Calculated properties

r2SCAN predicts that tetragonal FeNiB2 in No. 109 has a largest atomic moment of 2.03 μB, a magnetisation of 0.00 T, a size of the spin polarisation at Fermi level of 0.00 % and a lead of parallel spins over the best other order of -59 meV per magnetic atom. r2SCAN gives LiNi2Al in Fm-3m a largest atomic moment of 0.19 μB, a magnetisation of 0.08 T, a size of the spin polarisation at Fermi level of 40 % and a lead of parallel spins over the best other order of 5 meV per magnetic atom. r2SCAN predicts that V5S8 in C2/m (remark: the magnetic order is undecided) has a largest atomic moment of 1.57 μB and a magnetisation of 0.06 T. As measured, it has an ordered moment of 1.5 μB (for V, neutron diffraction). r2SCAN predicts that orthorhombic Co7ZnB4 in No. 25 (remark: the magnetic order is undecided) has a largest atomic moment of 1.93 μB, a magnetisation of 0.21 T, a size of the spin polarisation at Fermi level of 5 % and a lead of parallel spins over the best other order of -1 meV per magnetic atom. r2SCAN gives K12Al2O5 in F-43m (remark: the magnetic order is undecided) a largest atomic moment of 0.12 μB, a magnetisation of 0.00 T and a size of the spin polarisation at Fermi level of 12 %. r2SCAN predicts that hcp cobalt metal has a largest atomic moment of 1.89 μB, a magnetisation of 1.92 T, a size of the spin polarisation at Fermi level of 68 % and a lead of parallel spins over the best other order of 141 meV per magnetic atom. In experiments on Co (P63/mmc), the ordered moment is 1.72 μB (for Co, 0 K, neutron diffraction) and the saturation magnetisation is 1.76 T (hcp). r2SCAN predicts that antiperovskite tetrairon mononitride has a largest atomic moment of 3.12 μB, a magnetisation of 2.33 T, a size of the spin polarisation at Fermi level of 60 % and a lead of parallel spins over the best other order of 272 meV per magnetic atom. When it is measured, the ordered moment is 2.98 μB (fcc, for Fe, 300 K, one of two Fe sublattices) and the saturation magnetisation is 1.75 T (293 K). r2SCAN+U predicts that tetragonal Ca2FeMo3O12 in No. 88 has a largest atomic moment of 3.59 μB, a magnetisation of 0.00 T and a lead of parallel spins over the best other order of -2 meV per magnetic atom. r2SCAN+U gives ramsdellite manganese(IV) oxide a largest atomic moment of 2.59 μB, a magnetisation of 0.00 T and a lead of parallel spins over the best other order of -25 meV per magnetic atom. As measured, MnO2 (rutile, P42/mnm) has an ordered moment of 2.34 μB (for Mn, neutron scattering). r2SCAN+rVV10 gives TiNb3Te3I5 in Cm a largest atomic moment of 1.06 μB, a magnetisation of 0.00 T and a lead of parallel spins over the best other order of -31 meV per magnetic atom. r2SCAN gives MnTi2O4 in Fd-3m a largest atomic moment of 3.86 μB, a magnetisation of 0.45 T, a size of the spin polarisation at Fermi level of 93 % and a lead of parallel spins over the best other order of 4 meV per magnetic atom. r2SCAN+U predicts that MgInMoF6 in Imma has a largest atomic moment of 1.75 μB, a magnetisation of 0.00 T and a lead of parallel spins over the best other order of -1 meV per magnetic atom. r2SCAN+U gives Ba3LaTi4O12 in Im-3m (remark: the magnetic order is undecided) a largest atomic moment of 0.20 μB, a magnetisation of 0.05 T and a lead of parallel spins over the best other order of 4 meV per magnetic atom. r2SCAN gives tetragonal FeAl4N5 in No. 82 a largest atomic moment of 3.58 μB, a magnetisation of 0.00 T and a lead of parallel spins over the best other order of -10 meV per magnetic atom. r2SCAN gives tetragonal K3Cu2MgF9 in No. 125 a largest atomic moment of 0.75 μB, a magnetisation of 0.00 T and a lead of parallel spins over the best other order of -25 meV per magnetic atom. r2SCAN gives tetragonal CaGdCo4As4 in No. 123 (remark: the magnetic order is undecided) a largest atomic moment of 7.07 μB, a magnetisation of 0.77 T, a size of the spin polarisation at Fermi level of 11 % and a lead of parallel spins over the best other order of 2 meV per magnetic atom.